GGA-PBEsol run on CrSi2 (#123) (remark: not the ground state) finished: average DOS within approximately ±0.2 eV of the Fermi level = 0.650 states/eV per atom, avg. Fermi velocity vF = 3.003 10⁵ m/s, spin polarisation near the Fermi level = -20.55 %, GH = 84.33 GPa, Young's modulus (Voigt–Reuss–Hill average) = 215.1 GPa, elastic stiffness constant C11 = 222.9 GPa; vs observed: CrSi2 (P6222): shear modulus 153.3 GPa (single crystal), Young's modulus 354.6 GPa
rev-vdW-DF2 run on Hf2GeN (#194), +2.4% biaxial strain in (0001), no Poisson relaxation finished: average DOS within approximately ±0.2 eV of the Fermi level = 0.382 states/eV per atom, strain energy = 18.65 meV atom⁻¹, direction-averaged in-plane stress σip (positive for tension) = 7.697 GPa
DFT-LDA run on ZrV2C2 (#71) finished: average DOS within approximately ±0.2 eV of the Fermi level = 0.385 states/eV per atom
LDA+SOC run on ScHfZn4 (#123) finished: average DOS within approximately ±0.2 eV of the Fermi level = 0.697 states/eV per atom
GGA-PBEsol run on BaCdCu2Zn (I-4m2), on the lattice of BaCdAu2Zn (remark: doubtful: it relaxed to a cell whose proportions differ from the given one's by over 8%) finished: average DOS within approximately ±0.2 eV of the Fermi level = 0.457 states/eV per atom
rev-vdW-DF2 run on BaCuInSn (#160), with the lattice vectors of BaPdInSn finished: average DOS within approximately ±0.2 eV of the Fermi level = 0.545 states/eV per atom, avg. Fermi velocity vF = 4.172 10⁵ m/s
r²SCAN run on IrCuAl2 (#123) finished: average DOS within approximately ±0.2 eV of the Fermi level = 0.257 states/eV per atom, avg. Fermi velocity vF = 7.064 10⁵ m/s
GGA-PBEsol run on BaYPd2Al4 (#38) finished: average DOS within approximately ±0.2 eV of the Fermi level = 0.580 states/eV per atom, GH = 29.89 GPa, Young's modulus (Voigt–Reuss–Hill average) = 77.94 GPa, Poisson's ratio (Voigt–Reuss–Hill average) = 0.304, longitudinal wave velocity of the polycrystalline aggregate = 4.431 km/s, polycrystalline shear wave velocity = 2.353 km/s